compound, symmetry, method, remark, result, lab value
ZnSc2GaZrN5, P3m1, r²SCAN, -, atomic volume 12 Å³ per atom, -
molybdenum oxide (MoO), "P-1, no. 2", r²SCAN, -, atomic volume 12 Å³ per atom, -
strontium gallium silicide (Sr2Ga3Si4), "C2/m, no. 12", r²SCAN, -, enthalpy of formation -0.3 eV/atom, -
KIn5S8, C2/m, r²SCAN, -, bulk modulus B_0 43 GPa, -
Sr8ON4, "F-43m, no. 216", r2SCAN+rVV10, -, atomic volume 25 Å³ per atom, -
Al2(CN2)3, "R-3c, no. 167", r²SCAN, -, modulus of rigidity 58 GPa; elastic modulus 149 GPa, -
Sr4As2Te, "I-42d, no. 122", r2SCAN+rVV10, -, net spin moment 0.0 μB per atom, -
Hf4FeC3P2 (001) surface, "P21/m, no. 11", r²SCAN, -, work function Φ 4.8 eV, -
Si3O4N2H2, "I-42m, no. 121", r²SCAN, -, ε_inf 2.15, -
cobalt silicide (Co3Si), "I-4, no. 82", r²SCAN, -, atomic volume 11 Å³ per atom, -
Ca2Ge2O6(O2), R3, r²SCAN, -, theoretical E_gap 1.1 eV, -
copper molybdenum oxide (CuMoO4), "P21, no. 4", r2SCAN+U, -, atomic volume 12 Å³ per atom, CuMoO4 (P-1): volume = 12.68 Å³/atom (diffraction)
ZnMnSe2, I-42d, HSE, -, average altermagnetic splitting ⟨ΔE⟩ from HSE06 0.023 eV, -
magnesium titanium vanadium nitride (Mg2TiVN4), "R-3m, no. 166", r²SCAN, the magnetic order is undecided, largest site-resolved magnetic moment 0.87 μ_B; saturation magnetisation μ_0M_s 0.00 T; unsigned degree of spin polarisation at E_F 0.00 %; E(lowest non-FM order) − E(FM) -1 meV per magnetic atom, -
magnesium molybdenum oxide (MgMoO), "Cm, no. 8", r²SCAN, -, enthalpy of formation -1.9 eV/atom, -
cubic RuTe2, -, r²SCAN, -, energy required to release Te as the elemental solid 0.58 eV per Te atom, -
lanthanum yttrium gallium oxide (LaYGa2O6), "Pmc21, no. 26", r²SCAN, -, net spin moment 0.0 μB per atom, -
CuNiCoSnS4, Pc, r2SCAN+rVV10, -, theoretical minimum direct band gap 0.49 eV, -
I-Cu2WS4, "I-42m, no. 121", derived from the RPA on formation and cohesion (on r2SCAN's orbitals), -, RPA formation energy per S atom -0.83 eV, -
chromium tin carbide (Cr3SnC), "Pm-3m, no. 221", r²SCAN, -, atomic volume 14 Å³ per atom, -
indium tungsten oxide (InWO), "P-3, no. 147", r²SCAN, -, ρ 10.32 g/cm^3; cohesive energy E_c 5.39 eV/atom; DOS at the Fermi level 0.26 per eV per atom, -
intermetallic Ta6WBi, "Pm-3, no. 200", r²SCAN, -, enthalpy of formation 0.1 eV/atom, -
Tm2GeTe4, "P1, no. 1", r2SCAN+rVV10, -, enthalpy of formation -1.2 eV/atom, -
intermetallic Sc2GaAl, "Fm-3m, no. 225", GGA-PBEsol, -, ρ 4.20 g/cm^3; energy above the lowest-energy combination of other phases 26 meV atom⁻¹; DOS at the Fermi level 0.41 per eV per atom, -